First-principles data

FePtNi6 (space group Fm-3m, cubic) / DFT (PBEsol) / unit cell dimension a 7.100 Å / theoretical density 11.19 g/cm³ / average distance from each atom to its closest neighbor 2.510 Å / shortest Ni–neighbor distance in the first coordination shell 2.510 Å / distance from nickel to the furthest atom in its first coordination sphere 2.510 Å
Ge9C (space group Cm, monoclinic), (010) in-plane biaxial strain of +3% / DFT (PBEsol) / unit cell dimension a 13.15 Å / lattice constant b 3.811 Å / lattice parameter c 9.756 Å / theoretical density 5.189 g/cm³ / average distance from each atom to its closest neighbor 2.308 Å / shortest C–neighbor distance in the first coordination shell 2.049 Å
Si6C5Ge (space group P3m1) / rev-vdW-DF2 / unit cell dimension a 3.062 Å / lattice parameter c 18.09 Å / theoretical density 3.404 g/cm³ / average distance from each atom to its closest neighbor 1.936 Å / shortest C–neighbor distance in the first coordination shell 1.879 Å / distance from carbon to the furthest atom in its first coordination sphere 1.910 Å
D022 NbAl3 / DFT (PBEsol) / unit cell dimension a 3.826 Å / lattice parameter c 8.573 Å / theoretical density 4.601 g/cm³ / average distance from each atom to its closest neighbor 2.706 Å [experiment: a = 3.832, c = 8.597 Å (D0_22, polycrystal, about 0.9 at.% Ni dissolved, X-ray diffraction); NbAl3 (DO22, I4/mmm): density = 4.5 g/cm³ (approximate)]
LaAu (space group Cmcm, orthorhombic) / DFT (PBEsol) / unit cell dimension a 3.941 Å / lattice constant b 11.36 Å / lattice parameter c 4.749 Å / theoretical density 10.49 g/cm³ / average distance from each atom to its closest neighbor 3.104 Å / shortest Au–neighbor distance in the first coordination shell 3.069 Å [experiment: a = 3.95, b = 11.2, c = 4.78 Å (on the paper's own axes)]
SbSI (space group P21/m), -1% uniaxial strain along [100] / PBE+D3(BJ) / unit cell dimension a 9.205 Å / lattice constant b 4.050 Å / lattice parameter c 10.14 Å / theoretical density 4.934 g/cm³ / average distance from each atom to its closest neighbor 2.725 Å / shortest I–neighbor distance in the first coordination shell 3.117 Å [experiment: unstrained SbSI (Pnma): density = 5.33 g/cm³ (308 K, X-ray)]
ordered Hf0.5Zr0.5Si (space group Pmn2_1, orthorhombic) / DFT (PBEsol) / unit cell dimension a 3.767 Å / lattice constant b 6.882 Å / lattice parameter c 5.238 Å / theoretical density 7.968 g/cm³ / average distance from each atom to its closest neighbor 2.578 Å
KLaHf2O6 (space group I-42m) / DFT (PBEsol) / unit cell dimension a 5.688 Å / lattice parameter c 8.323 Å / theoretical density 7.783 g/cm³ / average distance from each atom to its closest neighbor 2.179 Å / shortest K–neighbor distance in the first coordination shell 2.744 Å / distance from potassium to the furthest atom in its first coordination sphere 3.524 Å
ordered WS1.5Se0.5, sheet, uniaxially strained by +2% along a shortest lattice vector / DFT (PBE) / unit cell dimension a 3.282 Å / lattice constant b 5.545 Å / average distance from each atom to its closest neighbor 2.434 Å / out-of-plane distance between the outermost atoms 3.285 Å / shortest Se–neighbor distance in the first coordination shell 2.542 Å / distance from selenium to the furthest atom in its first coordination sphere 2.554 Å
Hf3Al3C5 (space group P63/mmc) / DFT (r2SCAN) / unit cell dimension a 3.314 Å / lattice parameter c 27.35 Å / theoretical density 8.636 g/cm³ / average distance from each atom to its closest neighbor 2.123 Å / shortest C–neighbor distance in the first coordination shell 1.913 Å / distance from carbon to the furthest atom in its first coordination sphere 2.347 Å
In9Ga3Se6TeS5 (space group P31m, trigonal), (0001) in-plane biaxial strain of -3% / PBE+D3(BJ) / unit cell dimension a 6.579 Å / lattice parameter c 16.93 Å / theoretical density 5.243 g/cm³ / average distance from each atom to its closest neighbor 2.541 Å / shortest Te–neighbor distance in the first coordination shell 2.787 Å / distance from tellurium to the furthest atom in its first coordination sphere 2.787 Å
ordered In0.5Ga1.5O3 (space group R3, rhombohedral) / DFT (PBE) / unit cell dimension a 5.189 Å / lattice parameter c 13.88 Å / theoretical density 6.462 g/cm³ / average distance from each atom to its closest neighbor 1.975 Å
Au2PbPSb (space group Amm2), +3.6% uniaxial strain along [010] / DFT (PBEsol) / unit cell dimension a 11.88 Å / lattice constant b 3.646 Å / lattice parameter c 11.94 Å / theoretical density 9.680 g/cm³ / average distance from each atom to its closest neighbor 2.488 Å / shortest Sb–neighbor distance in the first coordination shell 2.504 Å
Sn2CO6 (space group C222, orthorhombic) / DFT (PBE) / unit cell dimension a 5.471 Å / lattice constant b 9.140 Å / lattice parameter c 6.071 Å / theoretical density 3.779 g/cm³ / average distance from each atom to its closest neighbor 1.643 Å / shortest C–neighbor distance in the first coordination shell 1.396 Å
Ti9Co4NiGe8 (space group Immm) / DFT (PBE) / unit cell dimension a 3.675 Å / lattice constant b 8.846 Å / lattice parameter c 20.04 Å
ordered WS0.75Te1.25 (space group Pm, monoclinic) / r²SCAN+D3(BJ) / unit cell dimension a 6.005 Å / lattice constant b 3.357 Å / lattice parameter c 14.29 Å / theoretical density 8.504 g/cm³ / average distance from each atom to its closest neighbor 2.576 Å / ∠(a, c) of the conventional cell 95.03 degrees
Y3Ni7C2 (space group P6_3/mmc, hexagonal) / DFT (PBE) / unit cell dimension a 5.129 Å / lattice parameter c 13.89 Å
LaTeCl (space group P4/nmm, tetragonal) / DFT (r2SCAN) / unit cell dimension a 4.558 Å / lattice parameter c 8.310 Å / theoretical density 5.810 g/cm³ / average distance from each atom to its closest neighbor 3.124 Å / shortest Cl–neighbor distance in the first coordination shell 3.034 Å / distance from chlorine to the furthest atom in its first coordination sphere 3.223 Å [experiment: a = 4.517, c = 8.274 Å (X-ray diffraction)]
Tl2BiSbSe4 (space group C2/m) / DFT (PBEsol) / unit cell dimension a 14.94 Å / lattice constant b 4.197 Å / lattice parameter c 7.270 Å / theoretical density 7.789 g/cm³ / average distance from each atom to its closest neighbor 2.966 Å / ∠(a, c) of the conventional cell 99.31 degrees
TaMo3Se8 (space group P-6m2, hexagonal), (0001) in-plane biaxial strain of +0.8% / PBE+D3(BJ) / unit cell dimension a 3.344 Å / lattice parameter c 25.28 Å / theoretical density 7.466 g/cm³ / average distance from each atom to its closest neighbor 2.550 Å / shortest Se–neighbor distance in the first coordination shell 2.540 Å / distance from selenium to the furthest atom in its first coordination sphere 2.579 Å
Ta2S5 (space group Cmmm, orthorhombic), pressurized to 3 GPa / DFT (r2SCAN) / unit cell dimension a 4.847 Å / lattice constant b 14.51 Å / lattice parameter c 4.709 Å / theoretical density 5.238 g/cm³ / average distance from each atom to its closest neighbor 2.361 Å / minimum nearest-neighbour distance for Ta 2.323 Å
SiGe (space group P3m1), at 4 GPa / DFT (PBEsol) / unit cell dimension a 3.856 Å / lattice parameter c 12.74 Å / theoretical density 4.079 g/cm³ / average distance from each atom to its closest neighbor 2.357 Å / shortest Ge–neighbor distance in the first coordination shell 2.366 Å / distance from germanium to the furthest atom in its first coordination sphere 2.424 Å
BiSbTe3 (space group R3m, rhombohedral) / DFT (PBEsol) / unit cell dimension a 4.418 Å / lattice parameter c 27.75 Å / theoretical density 7.578 g/cm³ / average distance from each atom to its closest neighbor 3.131 Å / shortest Sb–neighbor distance in the first coordination shell 3.108 Å / distance from antimony to the furthest atom in its first coordination sphere 3.141 Å
ordered In0.4Ga0.4Al0.2As (space group Cm, monoclinic) / DFT (r2SCAN) / unit cell dimension a 21.52 Å / lattice constant b 4.126 Å / lattice parameter c 5.832 Å / theoretical density 5.133 g/cm³ / average distance from each atom to its closest neighbor 2.486 Å / ∠(a, c) of the conventional cell 105.7 degrees